Computed values

Q: What does GGA-PBEsol give for Ba2UNiO6 (#225)?
A: The largest spin moment on one atom is 1.460 μB.

Q: What does MS-PBEl give for NiV2O6 (Amm2)?
A: The largest spin moment on one atom is 1.634 μB.

Task: estimate the r²SCAN result for Ba2SrMnSO5 (#107).
Answer: largest spin moment on one atom 2.130 μB

Q: What does r²SCAN give for a (010) slab of iridium tetrafluoride (IrF4) (#43) (11.9 Å film)?
A: The largest spin moment on one atom is 1.422 μB.

Task: estimate the GGA-PBEsol result for the (110) surface of K2NiO2 (I4/mmm) (11.1 Å film).
Answer: largest spin moment on one atom 1.219 μB

Task: estimate the GGA-PBEsol result for a (010) slab of potassium tetrafluoromanganate(III) (KMnF4) (#14) (11.5 Å film).
Answer: largest spin moment on one atom 3.321 μB

Task: estimate the r²SCAN result for an yttrium-on-barium substitution (Y_Ba) in Ba2LaRuO6 (#2) (1 in 6) (remark: not the ground state; doubtful: differences from other cells or methods may come from unequal k-meshes, smearings or other settings).
Answer: largest spin moment on one atom 1.714 μB

Q: What does GGA-PBEsol give for the (010) surface of Ag2MnCr2S6 (C2/m) (15.4 Å film)?
A: The largest spin moment on one atom is 3.017 μB.

Q: What does r2SCAN+D3(BJ) give for K2Cu3Ge5O14 (#2)?
A: The largest spin moment on one atom is 0.690 μB.

Task: estimate the vdW-DF-cx result for α-NiMoO4 (C2/m).
Answer: largest spin moment on one atom 1.511 μB
In the lab, NiMoO4 (C2/m) shows an ordered moment of 1.45 μB (for Ni, 1.5 K, neutron powder diffraction).

Q: What does GGA-PBEsol give for CrSbSe (001) (#198) (9.4 Å film)?
A: The largest spin moment on one atom is 2.943 μB.

Q: What does r²SCAN give for LiPrGe (P-62m)?
A: The largest spin moment on one atom is 2.066 μB.

Q: What does HSE give for As substituting for Se in Ca2SeTe (P4/mmm) (25% As) (remark: doubtful: differences from other cells or methods may come from unequal k-meshes, smearings or other settings)?
A: The largest spin moment on one atom is 0.327 μB.

Q: What does r²SCAN give for a slab cut parallel to the (100) plane of MnGe4Se5 (about 9 Å thick, with Pb for the outermost Ge)?
A: The largest spin moment on one atom is 4.362 μB.

Task: estimate the BEEF-vdW result for Sr3Fe3Si2NbO14 (#150) (remark: not the ground state).
Answer: largest spin moment on one atom 3.932 μB
When it is measured, the ordered moment is 3.87 μB (for Fe, 1.8 K, neutron powder diffraction).

Task: estimate the HISS result for Mg4NiO5 (C2/m).
Answer: largest spin moment on one atom 1.758 μB